crystal & space group & system & theory & remark & result & lab value \\
\hline
15R-ZnS & - & - & LDA & - & atomic volume 18.7 Å3/atom & volume 19.85 Å³/atom (15-layer polytype, diffraction) \\
AuPAs & P213 & - & SOGGA & - & calculated bandgap 0.00 eV & - \\
Li2CsICl2 & I-42m, tetragonal & - & MS2 & doubtful: it includes the strain energy of another functional's geometry & formation energy -1.81 eV/atom & - \\
alpha-MnMoO4-type CrVO4 & C2/m & - & r²SCAN & - & a 9.799 Å; b-axis length 8.842 Å; unit cell dimension c 6.825 Å; density ρ 3.932 g cm⁻³; average distance from each atom to its closest neighbor 1.748 Å; cell angle beta (conventional cell) 107.5 ° & - \\
IrRh2Co2Ni3 & Fmmm, orthorhombic & - & GGA-PBEsol & - & magnetic moment 0.78 μB/atom & - \\
Sc2Pd6B & Fm-3m & - & LAK & - & mean density of states in a window of roughly ±0.2 eV centred on EF 0.686 states/eV per atom & - \\
Cu3AgIn5 & I-4m2 & - & r²SCAN & - & calculated bandgap 0.00 eV & - \\
Ag3P11 & Cm, monoclinic & at 3 GPa & HSEsol & - & calculated direct band gap 1.843 eV & - \\
Ti5Se6 & R-3m, rhombohedral & - & r²SCAN+rVV10 & - & formation energy -1.11 eV/atom & - \\
MoOBr2 & C2/m, monoclinic & at 4 GPa & PBEsol+DMFT & - & long-time d-shell moment in the paramagnet (maximum over sites) 0.222 Bohr magnetons; largest unscreened (instantaneous) d-shell local moment 1.715 Bohr magnetons; quasiparticle mass enhancement 1.249 & - \\
Ag3CuS2 & I41/a, tetragonal & +1.6% biaxial strain in the (001) plane & PBEsol+D3(BJ) & doubtful & hole effective mass (harmonic mean over directions) 0.645 m_e & - \\
NaBeBi & P4/nmm & - & SevenNet-0 (machine-learned potential) & - & formation energy 0.00 eV/atom & - \\
NbPd2Al & P63/mmc, hexagonal & - & r²SCAN & - & density ρ 8.573 g cm⁻³; average distance from each atom to its closest neighbor 2.606 Å; a 4.248 Å; unit cell dimension c 8.246 Å; average distance from the Nb site to its 8 nearest neighbors 2.794 Å & - \\
La2PbI2 & R-3m, rhombohedral & +1% biaxial strain in the (001) plane & HSE06+D3 & - & lowest photon energy hν with α ≥ 10 μm⁻¹ 1.133 eV; reflectance at 589 nm 24.40 %; refractive index at 589 nm 2.425; imaginary refractive index (589 nm) 1.048; refractive index at 193 nm 1.666; imaginary refractive index (193 nm) 1.895 & - \\
BiAlO3 & Pcca, orthorhombic & - & HSE06 & - & formation energy -2.16 eV/atom & - \\
zeta′-Au5Sn & - & +1.5% biaxial strain in the (0001) plane & PET-OMat-S (machine-learned potential) & - & atomic volume 19.1 Å3/atom & unstrained Au5Sn (R32): volume 17.88 Å³/atom (diffraction) \\
SrCuSeF & P4/nmm, tetragonal & +1.5% biaxial strain in the (001) plane & HSE06 & - & calculated direct band gap 2.454 eV; median optical excitation energy 6.992 eV & SrCuSeF (P4/nmm): optical gap 2.8 eV (at an unstated temperature, by optical transmission, on a film) \\
TiWCSi & R3m, rhombohedral & - & MACE-MPA-0 (machine-learned potential) & without LO-TO splitting & top zone-centre optical mode 564 1/cm & - \\
CdTeMoO6 & P-421m & +1% uniaxial strain along [110] & r²SCAN+rVV10 & - & atomic volume 13.9 Å3/atom & unstrained CdTeMoO6 (P-421m): volume 14.07 Å³/atom (293 K, diffraction) \\
Cu4Al & P213, cubic & -2% biaxial strain in the (110) plane & EAM (force field) & - & strain energy Es 2.848 meV per atom; direction-averaged in-plane stress σip (positive for tension) -1.758 GPa & - \\
Be2ZnSe2Te & I-4m2 & - & GW (G₀W₀@r²SCAN) & - & calculated bandgap 3.28 eV & - \\
CaIn2Pb & P4/mmm, tetragonal & - & LAK & - & calculated bandgap 0.00 eV & - \\
LiSr2AuO4 & P4/mmm & - & r²SCAN & - & atomic volume 14.0 Å3/atom & - \\
ZrNi2Cd3 & P6/mmm, hexagonal & - & r²SCAN & - & atomic volume 17.8 Å3/atom & - \\